{"compound": "ordered Na2Se0.5S0.5", "space_group": "Pmmn", "system": "superlattice with 2/2 periodicity", "method": "PBEsol+SOC", "computed E_g [eV]": 2.1}
{"compound": "Ba2IrCu", "space_group": "R3m", "method": "HSE03+SOC", "computed E_g [eV]": 0.0}
{"compound": "MgYScHfO6", "space_group": "R3", "system": "-3.6% equibiaxial strain in (0001)", "method": "HSE06", "computed E_g [eV]": 6.4}
{"compound": "Ag2AlBS4", "space_group": "I-4", "method": "HSE06", "computed E_g [eV]": 3.2}
{"compound": "Ag2SiS3", "space_group": "Cc", "system": "uniaxial strain ε = -2% along [010]", "method": "r2SCAN+D3(BJ)-ATM", "computed E_g [eV]": 1.8}
{"compound": "Ag2Ga2S3Te", "space_group": "C2", "system": "+0.75% biaxial strain in the (010) plane", "method": "r2SCAN", "computed E_g [eV]": 1.3}
{"compound": "InGaN2", "space_group": "P-4m2", "system": "+1% biaxial strain in the (100) plane", "method": "SCAN0", "computed E_g [eV]": 2.1, "expt.": "In0.5Ga0.5N (alloy, wurtzite, P63mc): band gap 1.75 eV (film, 295 K, optical absorption)"}
{"compound": "Ba3NiO4", "space_group": "I4/mmm", "method": "HSE06", "computed E_g [eV]": 3.5}